Simulation summary

Task: estimate the r2SCAN+rVV10 result for Li substituting for Ag in AgNCO (Cmcm) (1 in 8).
Answer: a-axis length 3.735 Å, lattice constant b 10.50 Å, cell length c 5.818 Å, mean dopant–neighbour distance over the 2 closest atoms 2.071 Å and relative change in volume per atom -0.376 %

Q: What does PBEsol give for the copper iron sulfide Cu3FeS4 (I-42m, #121)?
A: The a-axis length is 5.142 Å and the cell length c is 10.14 Å.
Experiment gives it a = 5.26, c = 10.46 Å (powder X-ray diffraction).

Task: estimate the LDA result for an isolated sheet of Bi1 I2 O2 Y1 (P4mm, #99) (1 layer thick) (remark: doubtful).
Answer: conduction band minimum below the vacuum level 4.58 eV

Q: What does r2SCAN give for the (11-20) surface plane of zirconium titanium vanadium nitride Zr2TiVN4 (R3m, #160) (4.6 Å thin film)?
A: The electron work function is 3.03 eV.

Task: estimate the HSEsol result for the barium strontium gold oxide Ba4SrAu2O8 (I4/mmm, #139).
Answer: calculated max. energy gap near E_F 2.732 eV and calculated E_LUMO − E_HOMO 2.732 eV

Task: estimate the r2SCAN result for I_Te (4-fold site) in pyrite-type Ir3Te8 (R-3, #148) (1/32 substitution).
Answer: a-axis length 9.271 Å, cell length c 11.16 Å, mean dopant–neighbour distance over the 4 closest atoms 2.943 Å and relative change in volume per atom 0.782 %

Task: estimate the PBEsol result for Co substituting for Ti in geikielite (MgTiO3) (R-3) (1 in 8) (remark: doubtful).
Answer: substitution energy E_sub 7.43 eV

Task: estimate the LC-ωPBE result for Ag1 As1 Cu2 S2 Se2 (Fmm2, #42).
Answer: calculated bandgap 5.56 eV

Q: What does r2SCAN+D3(BJ) give for the yttrium bismuth oxide YBiO4 (P2/c, #13)?
A: The V/N is 13.0 Å^3/atom.

Task: estimate the r2SCAN result for the (1 0 0) surface plane of As1 Na1 S2 (C2/c, #15) (13.2 Å thin film).
Answer: surface energy 0.31 J m-2

Task: estimate the HSE06+D3(BJ) result for an isolated sheet of vanadium chromium sulfide V2CrS6 (C2/m, #12) (1 layer thick).
Answer: electron work function 6.40 eV

Task: estimate the PBEsol result for the (1 1 0) surface plane of MgAgAs-type ErNiSb (8.8 Å thin film).
Answer: mean distance to the closest neighbouring atom 2.596 Å, film thickness t from the outermost nuclear positions 6.809 Å and shortest interatomic distance d_min 2.537 Å